Simulation summary

Calculations on RuRh3 (Pm-3m) with DFT (PBEsol) yield a density of electronic states g(E) within roughly 0.2 eV on either side of the Fermi level of 1.180 states/eV per atom and an average v_F of 5.235 10⁵ m/s.
Calculations on MgCd3Zn2Se6 (P3m1) (+0.8% biaxial strain in the (11-20) plane) with PET-OMat-S (machine-learned potential) yield an average volume per atom of 27.5 Å^3/atom.
With r2SCAN meta-GGA, we obtain for TaHfBa2O6 (P4/mmm) a 300 K lattice-scattering resistivity in the basal plane of 25.30 uOhm cm, a ρ_c (phonon-limited, 300 K) of 22.67 uOhm cm, a dimensionless electron–phonon coupling λ_el-ph of 0.267 and an electron mean free path (EMFP) at 300 K of 9.873 nm.
Calculations on Hf2Si (I4/mcm) (+1% uniaxial strain along [110]) with HSE06 hybrid DFT yield a lowest optical phonon frequency at Γ (imaginary shown as negative) of 102.1 cm⁻¹.
Calculations on Ag3LiNa2C6 (R32) with HSE06 hybrid DFT yield an average volume per atom of 20.5 Å^3/atom.
Calculations on AlInZn3 (P63mc) with SG4 yield a calculated E_g of 0.00 eV.
Calculations on TaTiSb (I4/mmm) (+1.8% shear strain between [001] and [110]) with HSE06 hybrid DFT yield a lowest optical phonon frequency at Γ (imaginary shown as negative) of 98.48 cm⁻¹.
Calculations on Ga2Te5 (I4/m) (+2.4% biaxial strain in the (001) plane, other dimensions held) with DFT (PBEsol) yield an elastic strain energy of 3.999 meV per atom and an average in-plane stress (tensile positive) of 0.960 GPa.
Calculations on Ag7Ir (Fm-3m) (+3% biaxial strain in the (001) plane, other dimensions held) with CHGNet 0.3.0 (machine-learned potential) yield an elastic strain energy of 20.85 meV per atom and an average in-plane stress (tensile positive) of 5.781 GPa.
With WC, we obtain for Be (P63/mmc) a density of electronic states g(E) within roughly 0.2 eV on either side of the Fermi level of 0.069 states/eV per atom, a ħω_p (directional average) of 5.698 eV, a bare in-plane plasma frequency ω_p,ab of 6.054 eV, a Drude plasma frequency for light polarized along c of 4.910 eV, a bulk resistivity × MFP, directional mean of 19.08 10⁻¹⁶ Ω m² and an in-plane ρ_0 × λ (⊥ c) of 17.41 10⁻¹⁶ Ω m².
With r2SCAN meta-GGA, we obtain for CaSrO2 (I41/amd) an a-axis lattice constant of 5.011 Å, a length of lattice vector c of 9.952 Å, a ρ_calc of 4.244 g/cm³ and a mean nearest-neighbor separation of 2.420 Å.
With r2SCAN meta-GGA, we obtain for YSF (Pnma) an average volume per atom of 20.5 Å^3/atom. In the lab, YSF (P63/mmc) shows a volume of 19.75 Å³/atom (diffraction).
Calculations on Te (P3121) (+4.5% shear strain between [0001] and [1-100]) with vdW-DF3-opt1 (remark: doubtful: it relaxed to a cell whose proportions differ from the given one's by over 8%; without LO-TO splitting) yield a top zone-centre optical mode of 129 cm⁻¹. When unstrained Te (crystalline tellurium, P3121) is measured, the highest zone-centre phonon is 142 cm⁻¹ (Raman scattering).
With r2SCAN meta-GGA, we obtain for Ta6Te3S (Amm2) a density of electronic states g(E) within roughly 0.4 eV on either side of the Fermi level of 0.530 states/eV per atom.
Calculations on MgZnS2 (I-42d) (+1% uniaxial strain along [110]) with HSE06 hybrid DFT yield a lowest optical phonon frequency at Γ (imaginary shown as negative) of 104.2 cm⁻¹.
Calculations on Hg2STe (P-4m2) with SCAN+rVV10 yield an average volume per atom of 29.5 Å^3/atom.